crystal	space group	system	method	remark	result	experiment
Hf4Ru3Co	Pmmm	-1% (001) biaxial strain	MS0	-	density of states within about 0.2 eV of the Fermi level 0.368 states/eV per atom; spin polarisation near the Fermi level 41.00 %; largest spin moment on one atom 1.478 μB	-
hcp copper	-	+4.5% (0001) biaxial strain	M11-L	-	density of states within about 0.2 eV of the Fermi level 0.275 states/eV per atom; mean Fermi velocity 11.73 10⁵ m/s	-
MoSn2S2Se4	P3m1	at 4.5 GPa	r2SCAN+rVV10	-	reflectance at 589 nm 29.99 %; refractive index at 589 nm 3.273; extinction coefficient at 589 nm 0.664; refractive index at 193 nm 2.143; extinction coefficient at 193 nm 2.375	-
Zn4InAlO7	P6_3/mmc	-0.8% [1-100] uniaxial strain	PBEsol	-	volume 11.5 Å³/atom	-
Pb4Cd2Se3Te3	Cm	-	HSE06	-	calculated smallest direct gap 1.220 eV	-
ordered GaP0.5As0.5	Cm	+2% (010) biaxial strain	GW (G0W0 from r2SCAN)	-	calculated band gap 1.75 eV	unstrained GaP0.5As0.5 (alloy, F-43m): band gap = 2.0 eV (300 K)
SnMoS4	P2/m	-	LDA (VWN)	-	density of states within about 0.2 eV of the Fermi level 0.411 states/eV per atom	-
Cr3Ir	Pm-3n	-	MACE-MPA-0 (machine-learned potential)	-	formation energy -0.06 eV/atom	-
ZrAu3	Pmmn	-	optB88-vdW	-	density of states within about 0.2 eV of the Fermi level 0.525 states/eV per atom	-
Gd3S2F4	I4/mmm	-3% [001] uniaxial strain	HSE06	-	volume 16.3 Å³/atom	-
Na2MgSiS4	I-42m	-	HSE06	-	formation energy -1.18 eV/atom	-
Na2MnSiSe4	P-4	-	r2SCAN	doubtful: it relaxed to a cell whose proportions differ from the given one's by over 8%	mean electron effective mass 2.91 m_e	-
SrNiSO6	P312	+0.5% (0001) biaxial strain	PBEsol	-	mean electron effective mass 2.61 m_e	-
V4NiGaC2	P-6m2	-	SevenNet-0 (machine-learned potential)	-	volume 11.6 Å³/atom	-
PdCuSn4	P4/mmm	in the PdAgSn4 lattice	PBEsol	-	elastic constant C33 81.40 GPa; elastic constant C44 11.05 GPa; Poisson's ratio (Hill average) 0.389; longitudinal speed of sound in a polycrystal 3.188 km/s; transverse speed of sound in a polycrystal 1.361 km/s; elastic Debye temperature 159.8 K	-
RuI3 (ruthenium(III) iodide)	P6_3/mcm	shear strain of +3% between the [0001] and [1-100] directions	r2SCAN+D3(BJ)	-	mean distance to the nearest neighbour 2.684 Å; shortest distance from Ru to its first shell of neighbours 2.683 Å; longest distance from Ru to its first shell of neighbours 2.688 Å	-